Simulation summary

RbMgIBr2 [#127] by HSE06 hybrid DFT => calculated minimum direct energy gap 3.89 eV
hulsite (Fe3O2(BO3)) by r²SCAN+U (remark: the magnetic order is undecided) => magnetic moment per atom 0.00 μ_B/atom
DySbTe [#129] by GGA-PBE (remark: 4f levels left out) => calculated band-gap energy 0.00 eV
La3YN4 [#166] by r2SCAN meta-GGA => incompressibility 138 GPa
Sm2Mg11Zn3 [#123] by r2SCAN meta-GGA => mean atomic volume 22.0 Å³/atom
La2Rh3Ir3B4 [#191] by r2SCAN meta-GGA => calculated density 12.11 g/cm3, decomposition energy (negative if stable) 45 meV/atom, atomization energy per atom 6.58 eV per atom, density of states at the Fermi energy 0.44 per eV per atom
Ti2MoCu2 [#139], element: H by r2SCAN meta-GGA => calculated band gap after filling with hydrogen 0.00 eV
ScV3O5 [#8] by r²SCAN+U => heat of formation -2.71 eV per atom
YbAlB4 [#65] by r2SCAN meta-GGA => incompressibility 175 GPa
ThMn2Ga2 [#139] by r2SCAN meta-GGA => mean atomic volume 19.2 Å³/atom
P4S3I2 [R3m] by r²SCAN+D4 => mean atomic volume 31.7 Å³/atom [experiment: P4S3I2 (P-1): volume = 29.18 Å³/atom (diffraction)]
Zn2PdO3 [P2/m] by GGA-PBE => heat of formation -1.03 eV per atom
Cs2PbBrF5 [#8] by derived from G0W0@HSE06 => one-shot GW bandgap correction ΔEg on top of HSE06 2.26 eV
Cu2Mn3Te4 [#111] by r²SCAN+rVV10 => mean atomic volume 25.8 Å³/atom
SrPb2(PF6)F5 [P1] by r²SCAN+rVV10 => mean atomic volume 15.7 Å³/atom
NiSiTe [R-3m] by r²SCAN+rVV10 => mean atomic volume 18.1 Å³/atom